Simulation summary

We ran PBE on NbSn2 in Fddd and found that its bulk modulus is 97 GPa.
We ran r²SCAN on cubic Ta-Os compound Ta3Os in Fm-3m, #225 and found that its bulk modulus is 260 GPa.
We ran PBE on CsCl-type TiOs and found that its bulk modulus is 248 GPa.
We ran r²SCAN on tetragonal Co-Ni-Zn-Al compound CoNi4Zn2Al3 in P4/mmm, #123 and found that its bulk modulus is 173 GPa.
When rhombohedral perovskite potassium metaniobate is calculated with r²SCAN, the bulk modulus is 125 GPa. Measurements on KNbO3 (Amm2) find a bulk modulus of 142 GPa (high-pressure X-ray diffraction).
When tetragonal Ti2ON in I4_1/amd, #141 is calculated with r²SCAN, the bulk modulus is 240 GPa.
We ran r²SCAN on hexagonal thallium bismuth fluoride TlBiF6 in P-6, #174 and found that its bulk modulus is 69 GPa.
When rhombohedral Mg-Cu-Ag-Be compound MgCuAgBe3 in R3m, #160 is calculated with r²SCAN, the bulk modulus is 115 GPa.